Volume, by material and method

LaCoGe (P4/nmm): expt.: 20.60 Å³/atom (diffraction) | calculated: LDA 19.21 Å³/atom; PBEsol 19.83 Å³/atom; SevenNet-l3i5 (machine-learned potential) 20.78 Å³/atom
Yb2Ni12P7 (P-6): expt.: 12.36 Å³/atom (diffraction) | calculated: PBEsol 11.88 Å³/atom; r2SCAN 12.08 Å³/atom; PBE0 12.04 Å³/atom
Ca5Rh19P12 (P-62m): expt.: 14.81 Å³/atom (diffraction) | calculated: r2SCAN 14.89 Å³/atom
K4ZnW3O12 (P-1): expt.: 17.56 Å³/atom (diffraction) | calculated: r2SCAN 17.68 Å³/atom; HSE06 18.39 Å³/atom
Er3GaS6 (Cmc21): expt.: 21.75 Å³/atom (diffraction) | calculated: HSE06 22.25 Å³/atom; r2SCAN 22.22 Å³/atom; r²SCAN+rVV10 21.92 Å³/atom
Ba2ZnBi2 (Ibam): expt.: 36.96 Å³/atom (200 K, diffraction) | calculated: r2SCAN 37.98 Å³/atom; HSE06 37.95 Å³/atom; PBEsol 36.36 Å³/atom
Pt9Ga3B4 (P-62c): expt.: 13.21 Å³/atom (diffraction) | calculated: r2SCAN 13.49 Å³/atom
NaTc12Br25 (P-1): expt.: 28.01 Å³/atom (100 K, diffraction) | calculated: r²SCAN+rVV10 28.37 Å³/atom